DFT results

Nb2HTe4 [R3m, No. 160]
functional: DFT-PBE
atomic volume: 25 Å^3/atom

Th(UO2)6(SO4)8 [Fm-3]
functional: DFT-r2SCAN
atomic volume: 21 Å^3/atom

TmMgZn2 [Fm-3m, No. 225]
functional: DFT-r2SCAN
atomic volume: 19 Å^3/atom

ScGaOBr2 [Cmcm, No. 63]
functional: r2SCAN+rVV10
atomic volume: 24 Å^3/atom

RbNaTe [P4/nmm, No. 129]
functional: r2SCAN+rVV10
atomic volume: 37 Å^3/atom

Ti6SbSe [Pm-3]
functional: DFT-PBE
atomic volume: 17 Å^3/atom

Tl2MnReCl6 [I4/m]
functional: r2SCAN+rVV10
atomic volume: 23 Å^3/atom

LaLu5Pd4 [P4/mmm, No. 123]
functional: DFT-r2SCAN
atomic volume: 23 Å^3/atom

Na2H(OH) [Pm, No. 6]
functional: DFT-PBEsol
atomic volume: 12 Å^3/atom

RbLaS2 [R-3m, No. 166]
functional: r2SCAN+rVV10
atomic volume: 30 Å^3/atom
expt.: volume = 30.54 Å³/atom (293 K, diffraction)

TlSrCuI4 [Pnma, No. 62]
functional: r2SCAN+rVV10
atomic volume: 37 Å^3/atom

ZrVSi [P4/nmm]
functional: DFT-r2SCAN
atomic volume: 16 Å^3/atom
expt.: volume = 16.41 Å³/atom (diffraction)

Pd2Bi2Sb [R3m, No. 160]
functional: DFT-r2SCAN
atomic volume: 25 Å^3/atom

KTaSe2 [P63/mmc]
functional: DFT-HSE06
atomic volume: 22 Å^3/atom

TiCo2Ir [P4/mmm, No. 123]
functional: DFT-r2SCAN
atomic volume: 13 Å^3/atom

NaGeP [P63mc, No. 186]
functional: DFT-PBE
atomic volume: 23 Å^3/atom

Cs2Si2Se5 [C2/c, No. 15]
functional: r2SCAN+rVV10
atomic volume: 33 Å^3/atom

ScPtZn [Pnma]
functional: DFT-r2SCAN
atomic volume: 17 Å^3/atom

AlB2-type titanium diboride
functional: r2SCAN+rVV10
atomic volume: 8 Å^3/atom
expt.: volume = 8.55 Å³/atom (diffraction)

Ti2NbO4 [I4/mmm]
functional: DFT-PBEsol
atomic volume: 10 Å^3/atom

CaSn3GeTe5 [Cm, No. 8]
functional: r2SCAN+rVV10
atomic volume: 31 Å^3/atom

KInMo2O8 [P-3m1, No. 164]
functional: DFT-r2SCAN
atomic volume: 18 Å^3/atom
expt.: KInMo2O8 (Pnma): volume = 15.81 Å³/atom (diffraction)

TlGaBr2F2 [P4/mmm, No. 123]
functional: DFT-r2SCAN
atomic volume: 22 Å^3/atom

As2Kr [P63/mmc, No. 194]
functional: r2SCAN+D4
atomic volume: 32 Å^3/atom